First-principles data

DFT (LDA) predicts that SrLaZn2Si2 (C2/m) has a density of states within about 0.4 eV of the Fermi level of 0.416 states/eV per atom.
vdW-DF2 gives InLaTe2 (R3m) a theoretical smallest direct gap of 1.654 eV.
DFT-PBEsol predicts that Li3PO4 (P-43m) has a volume of 15.4 Å³/atom. In experiments on Li3PO4 (Pnma), the volume is 9.85 Å³/atom (diffraction).
DFT-PBEsol gives PdPt2Bi2 (R-3m) ((0001) in-plane biaxial strain of +2%, no out-of-plane cell relaxation) a lowest optical phonon at the zone centre (negative if imaginary) of 70.99 cm⁻¹.
TPSS gives V2MoN3 (R32) a volume of 9.1 Å³/atom.
DFT (LDA) gives CdSn2O2Br2 (C2/m) an electron effective mass of 0.43 m_e.
r2SCAN+D3(BJ) predicts that GeBiTe2Se (C2) (+0.5% biaxial strain in the (001) plane) has an energy relative to the unstrained cell of 0.369 meV/atom and a mean in-plane stress, positive in tension of 0.366 GPa.
DFT (LDA) gives Si7Ge (P-43m) a formation energy of 0.01 eV/atom.
PET-MAD-S 1.6 (machine-learned potential) predicts that Ir5Pt (Cmmm) (+2% biaxial strain in the (001) plane) has a volume of 14.8 Å³/atom.
DFT (LDA) gives CuCd2GaS4 (I-4) a formation energy of -0.69 eV/atom.
DFT-PBEsol gives RuCoNiAl3 (P4mm) (+2% biaxial strain in the (001) plane, other dimensions held) (remark: doubtful) a Drude plasma energy (along c) of 3.360 eV.
DFT-PBEsol predicts that Sr3Ga3Ge2SbO14 (P321) ((0001) in-plane biaxial strain of +1.5%) has a volume of 13.7 Å³/atom.
DFT-PBEsol predicts that InGa2Al2Sb5 (R3m) has an elastic constant C44 of 24.37 GPa, a Poisson's ratio (Hill average) of 0.271, a Vickers hardness (empirical estimate) of 4.072 GPa, a longitudinal speed of sound in a polycrystal of 4.111 km/s, a transverse speed of sound in a polycrystal of 2.304 km/s and an elastic Debye temperature of 245.8 K.
DFT (LDA) predicts that TiTaMoAl (F-43m) has a formation energy of -0.21 eV/atom.
r2SCAN+D3(BJ) gives HfSn4S6Se4 (P3m1) ((0001) in-plane biaxial strain of -1.5%) a volume of 23.6 Å³/atom.
rev-vdW-DF2 predicts that La3CuNi (Cmcm) has a density of states within about 0.4 eV of the Fermi level of 1.195 states/eV per atom.
DFT-r2SCAN predicts that Ta3W2Ru (Cmm2) has a volume of 16.5 Å³/atom.
DFT-HSE06 predicts that Mg4Au2In (R-3m) (remark: doubtful: the k-mesh, or the interpolation on it, may be too coarse) has a density of states within about 0.2 eV of the Fermi level of 0.325 states/eV per atom.
SevenNet-l3i5 (machine-learned potential) gives BaLiCu2 (R3m) a bulk modulus of 30 GPa.
rMS-RPBEl predicts that TaVIr6Al4 (I4/mmm) (+2.4% uniaxial strain along [001]) has a volume of 14.0 Å³/atom.
DFT-PBEsol predicts that TiV2Ru (F-43m) (at 9 GPa) (remark: without LO-TO splitting) has a highest zone-center phonon of 307 cm-1.
DFT-PBEsol predicts that In3GaNP2As (Pm) has a density of states within about 0.4 eV of the Fermi level of 0.047 states/eV per atom, a highest zone-centre vibration of the computed cell of 531.0 cm⁻¹ and an energy of mixing from In4NP2As and Ga4NP2As in the Pmm2 structure of 0.268 meV/atom.
DFT-r2SCAN gives InAlS2 (C2) a long-wavelength refractive index (mean over directions) of 2.398.
DFT-r2SCAN gives RuCu (P4/nmm) a density of 10.77 g/cm³, a mean distance to the nearest neighbour of 2.516 Å, a lattice constant a of 2.702 Å, a lattice constant c of 6.952 Å and a mean distance from the Ru site to its 13 nearest neighbours of 2.696 Å.
DFT-r2SCAN predicts that La2Ag3NiAl2 (P3m1) has a resistivity at 300 K of 44.3 μΩ cm.
DFT (LDA) predicts that NbRhCo4 (F-43m) (remark: doubtful) has a formation energy of -0.19 eV/atom.
DFT-r2SCAN gives Pd2InGaSn2 (P-4m2) a volume of 21.1 Å³/atom.
rVV10 predicts that GaBrI2 (P-1) (at 4 gigapascals) (remark: without LO-TO splitting) has a highest zone-center phonon of 276 cm-1.
r2SCAN+rVV10 predicts that FeRh2In (P4/mmm) has a formation energy of -0.36 eV/atom.
HSE06+D3(BJ) gives In3AsS2Se4 (Cm) (remark: without LO-TO splitting) a highest zone-center phonon of 272 cm-1.
PET-OMAD-S+D3(BJ) (machine-learned potential) predicts that Zn5Se4Te (I-4m2) has a volume of 22.7 Å³/atom.
rev-vdW-DF2 gives AsTeBr (P63mc) a theoretical band gap of 0.89 eV.